Calculations on tetragonal Sr$_{2}$HfZrO$_{6}$ in P4/mmm with SevenNet-l3i5+D3(BJ) (machine-learned potential) yield a volume of 14.3 Å³/atom. Calculations on tetragonal Zn$_{4}$SnSiO$_{8}$ in I$\bar{4}$ ((110) biaxial strain, ε = -0.5%) with PBEsol yield a volume of 12.2 Å³/atom. With PBE, we obtain for monoclinic SnSi$_{2}$O$_{6}$ in C2 a volume of 14.9 Å³/atom. With PBE, we obtain for rhombohedral Ga$_{2}$Al$_{2}$BP$_{5}$ in R3m (uniaxially strained by -3% along [11$\bar{2}$0]) a volume of 18.7 Å³/atom. With MACE-MPA-0 (machine-learned potential), we obtain for MnP-type NiGe ((001) biaxial strain, ε = -1.2%) a volume of 13.6 Å³/atom. When unstrained NiGe (Pnma) is measured, the volume is 13.40 Å³/atom (diffraction). Calculations on MoCr2Si6 in C222 (-0.5% biaxial strain in the (010) plane) with MACE-MPA-0+D3(BJ) (machine-learned potential) yield a volume of 12.1 Å³/atom. With PBE, we obtain for rhombohedral ordered Cd$_{0.5}$Zn$_{0.5}$O in R$\bar{3}$m a volume of 11.7 Å³/atom. With PBE+U, we obtain for tetragonal NaLi$_{2}$VO$_{3}$ in P4$_{2}$/mnm a volume of 12.2 Å³/atom.